rVV10 predicts that C5OsSe5 (C2/c) (on the lattice of C5FeSe5) has a m_h* (harmonic average over directions) of 1.127 m_e.

v2-sregTM predicts that Fe5Si (P-3m1) (-1% biaxial strain in the (0001) plane) has a density of states within about 0.2 eV of the Fermi energy of 0.748 states/eV per atom, a spin polarization P close to the Fermi level of -18.20 % and a highest spin moment of any atom of 2.326 μB.

DFT-PBEsol gives PbZrSn2O6 (P4mm, tetragonal) (remark: doubtful) a m_h* (harmonic average over directions) of 0.735 m_e.

DFT (LDA) gives SnAlPt2Ca (P4/nmm, tetragonal) a density of states within about 0.2 eV of the Fermi energy of 0.582 states/eV per atom.

DFT (r2SCAN) gives ZnPbSeTe (P3m1) a volume per atom of 33 Å³/atom.

vdW-DF-C09 gives cubic PbCsCl3 (Pm-3m, cubic) ((001) biaxial strain, ε = +1%) a calculated band gap of 1.9 eV.

MACE-MPA-0 (machine-learned potential) gives Fe7InCN (P42/mmc) a bulk modulus B of 193 GPa.

DFT (r2SCAN) predicts that B2 CoSi (-0.5% uniaxial strain parallel to [111]) has a volume per atom of 11 Å³/atom.

DFT (r2SCAN) gives ordered In0.6Ga0.4Sb (C2/m, monoclinic) a density of states within about 0.2 eV of the Fermi energy of 0.569 states/eV per atom.

DFT-PBEsol gives Rh4W (I4/m, tetragonal) an enthalpy of formation of -0.2 eV atom⁻¹.

In the lab, unstrained Cu2SiS3 (Cc) shows a band gap of 2.56 eV (powder). DFT (r2SCAN) predicts that monoclinic Cu2SiS3 ((001) biaxial strain, ε = +3%) has a calculated minimum direct band gap of 1.509 eV.

SCAN gives Mg2Ta2O7 (Fd-3m) a m_h* (harmonic average over directions) of 1.597 m_e.